- AlBN2 (space group P-6m2): PET-OMat-S (machine-learned potential) (remark: doubtful: it includes the strain energy of another functional's geometry) formation energy from the elements -0.46 eV atom⁻¹
- NaCl-type YSe: DFT (LDA) average volume per atom 22.7 Å³/atom; vs observed: volume 23.19 Å³/atom (diffraction)
- monoclinic Mg$_{4}$CdSnS$_{6}$ (space group No. 10): MS-PBEl (remark: doubtful: it includes the strain energy of another functional's geometry) formation energy from the elements -1.06 eV atom⁻¹
- cubic Hf$_{9}$Fe$_{6}$CoIn$_{14}$ (space group No. 225): DFT-PBE average volume per atom 19.6 Å³/atom
- tetragonal zircon BiVO4 (space group I41/amd), +2.25% uniaxial strain along [001], other dimensions held: PET-OMAD-S+D3(BJ) (machine-learned potential) strain energy per atom 5.759 meV atom⁻¹, axial stress under uniaxial loading (tensile positive) 5.658 GPa
- orthorhombic Pt$_{5}$Ag (space group No. 65): SevenNet-l3i5 (machine-learned potential) arithmetic mean of the Voigt and Reuss shear moduli 49.82 GPa, Hill-averaged Young's modulus 138.7 GPa, Poisson's ratio from the Hill-averaged bulk and shear moduli 0.392, polycrystalline longitudinal elastic wave velocity v$_{l}$ 3.868 km s⁻¹, aggregate shear-wave velocity V$_{S}$ 1.631 km s⁻¹, Debye temperature Θ$_{D}$ from the average sound velocity 217.9 K
- trigonal ZrHfSnSe$_{6}$ (space group No. 156): BEEF-vdW bulk modulus B$_{0}$ 21 GPa
- cubic NiIn$_{4}$ (space group No. 229): HSEsol average volume per atom 22.0 Å³/atom
- CaNi5Se6 (space group C2/m): DFT-PBEsol DOS near E$_{F}$ (about ±0.4 eV) 0.509 states/eV per atom
- tetragonal Sr$_{2}$AlBiO$_{6}$ (space group No. 87): DFT (r2SCAN) electron band mass 0.38 mₑ
- trigonal W$_{2}$VS$_{4}$Se$_{2}$ (space group No. 156), spins antiparallel between neighbouring (10-10) planes: HSE06+D3(BJ) magnetization M 0.00 μ_B/atom
- hexagonal Bi$_{2}$CuAgO$_{4}$ (space group No. 187): hybrid DFT (HSE06) theoretical E$_{g}$ (direct) 2.844 eV